Calculated properties

| compound | space group | case | method | remark | result | lab value |
|---|---|---|---|---|---|---|
| Ag3NbSeTe3 | R3m | - | r2SCAN meta-GGA | - | static ε$_r$ 7.0 | - |
| orthorhombic ordered AgGe$_{0.5}$Si$_{0.5}$Se$_2$ | Fmm2 | - | HSE06 hybrid DFT | - | formation energy -0.30 eV/atom | - |
| monoclinic Cu$_2$HgSiSe$_3$S | Cm | - | r2SCAN meta-GGA | - | formation energy -0.39 eV/atom | - |
| orthorhombic ordered Hg$_{0.25}$Zn$_{0.75}$Se$_{0.75}$Te$_{0.25}$ | Pmm2 | - | HISS | - | minimum optical phonon frequency ω$_{min}$ at the Γ point (imaginary modes negative) 34.25 1/cm | - |
| rhombohedral AlBN$_2$ | R3m | -0.75% uniaxial strain along [0001] | r2SCAN meta-GGA | - | strain averaged over the two transverse directions 0.111 % | - |
| tetragonal silicon carbide | P4$_2$/mnm | -0.8% biaxial strain in the (001) plane | DFT (PBEsol) | - | strain energy 2.142 meV atom⁻¹; mean in-plane stress σ$_∥$ (positive = tensile) -3.741 GPa | - |
| cubic ordered Ti$_{0.5}$Zr$_{0.5}$Zn | Fm-3m | - | MACE-MPA-0 (machine-learned potential) | - | v$_L$ (polycrystal) 4.781 km s⁻¹; polycrystalline shear wave velocity 2.400 km s⁻¹; θ$_D$^el 311.2 K | - |
| PbBrI | R-3m | +2% biaxial strain in the (0001) plane, other dimensions held | rVV10 | - | minimum optical phonon frequency ω$_{min}$ at the Γ point (imaginary modes negative) 16.39 1/cm | - |
| tetragonal MnCo$_4$ | I4/m | - | DFT (PBEsol) | doubtful | cell volume per atom 10.3 Å³/atom | - |
| trigonal TaMoS$_3$Te | P3m1 | - | SCAN+rVV10 | - | cell volume per atom 20.2 Å³/atom | - |
| beta-mercuric sulfide | - | -0.5% uniaxial strain along [001] | BLYP | without LO-TO splitting | highest Γ-point phonon frequency 135 1/cm | HgS (F-43m): highest zone-centre phonon = 177 cm⁻¹ (film, optical spectra) |
| cubic YPt | Pm-3m | - | DFT (PBEsol) | - | cell volume per atom 20.5 Å³/atom | - |
| tetragonal FeZn$_2$Cu | P4/mmm | - | TM | - | magnetization M 0.52 μ_B/atom | - |
| trigonal Hg$_6$S$_3$SeTe$_2$ | P3m1 | - | PET-OMAD-S (machine-learned potential) | - | G$_{VRH}$ 12.97 GPa; Young's modulus E in the Hill approximation 35.69 GPa; single-crystal elastic constant C11 64.64 GPa; single-crystal elastic constant C12 42.00 GPa; single-crystal elastic constant C13 34.71 GPa; single-crystal elastic constant C33 81.03 GPa | - |
| LuInGa | P-6m2 | - | BEEF-vdW | - | formation energy -0.32 eV/atom | - |
| Zr2VN3 | C2/m | - | HISS | - | magnetization M 0.40 μ_B/atom | - |